Computed values

At the r²SCAN+rVV10 level, Rb$_{3}$BaSbTe in P-6m2 shows a volume of 40 Å³/atom.

According to r²SCAN, HfTiO4 in P21/c has an energy of formation of -3.5 eV/atom. Experimentally, HfTiO4 (orthorhombic alpha-PbO2 type, disordered, Pbcn) has a formation enthalpy of -2034 kJ/mol (powder, 298 K, oxide-melt solution calorimetry with tabulated oxide enthalpies).